Simulation summary

With r2SCAN, we obtain for holmium tantalum carbide (HoTaC2) in R-3m a bulk modulus of 227 GPa. Calculations on Ba6Cu3Sn3SbSe16 in R3c with HSE06 yield a formation energy of -1.20 eV/atom. Calculations on AlSi3C3N in Pmn21 with HSE06 yield a magnetic moment of 0.00 μB/atom. With r²SCAN+rVV10, we obtain for W3O5(PO4)2 in P-1 a volume of 13.8 Å³/atom. Experimentally, W3O5(PO4)2 (Pnma) has a volume of 13.77 Å³/atom (diffraction). Calculations on 1T-platinum disulphide (carriers: electrons) with PBEsol, with HSE06's band energies yield an electron mobility from full matrix elements, along the best axis of 380 cm²/(V s), an electron mobility in the basal plane, where the crystal is tetragonal, trigonal or hexagonal of 380 cm²/(V s), an electron mobility along c, where the crystal is tetragonal, trigonal or hexagonal of 340 cm²/(V s), a weighted electron mobility, the mobility times the density-of-states mass to the power 3/2 of 690 cm²/(V s), a momentum relaxation time of electrons of 78 fs and a size of the Seebeck coefficient with 10¹⁸ electrons per cm³, by that model of 470 μV/K. With r2SCAN, we obtain for lithium beryllium niobium oxide (LiBe2NbO4) in P63/mmc (element: O) a mean screening shift of O 1s of 1.82 eV. Calculations on a (100) slab of chromium aluminum germanide (Cr2AlGe3) in C2 with r2SCAN yield a work function of 4.41 eV. Calculations on sodium orthotantalate in C2/c with r²SCAN+rVV10 yield a shear modulus of 56 GPa and a Young's modulus of 138 GPa. Calculations on scandium zirconium nitride (Sc2ZrN3) in Immm with r²SCAN+rVV10 yield a least plasma energy over polarisations of 5.51 eV, a ratio of the second-greatest to the greatest of the three principal plasma energies of 1, a share of sunlight that a flat surface absorbs of 40 %, a transmittance of daylight through a film 10 nm thick of 94 %, a plasmonic quality −ε1/ε2 at 633 nm of 1.32 and a reflectance at 633 nm of 53 %. Calculations on Na4Tl4Al6Si6O24BrF(12-32) surface in R3 with r2SCAN (remark: perhaps lowered by a distortion) yield a surface energy of 1.15 J/m2. With r2SCAN, we obtain for Cs7GaAs2 in Immm (wavelength: 555, thickness: 200) a contrast of the reflectance between polarisations at 555 nm of 7 points. With HSEsol, we obtain for yttrium silver selenide (YAg3Se3) in R-3 a volume of 22.9 Å³/atom. With r2SCAN, we obtain for the (310) surface of MnSc2S4 in Fd-3m a surface energy of 0.76 J/m2. With r2SCAN, we obtain for RhBO3 in Cmcm a magnetic moment of 0.00 μB/atom. With r2SCAN, we obtain for Be7C2N2 in P-4m2 a magnetic moment of 0.00 μB/atom. With r2SCAN, we obtain for Li2Ca5Sc4O10 in R-3m a calculated band gap of 0.00 eV.